Computed values

Q: What does GW (G0W0 from PBE) give for BAlN₂ [P3m1]?
A: The computed electronic band gap is 5.35 eV.

Task: estimate the r2SCAN+D3(BJ) result for simple cubic Bi.
Answer: V/N 33.9 Å³/atom
As measured, Bi (R-3m) has a volume of 35.07 Å³/atom (78 K, diffraction).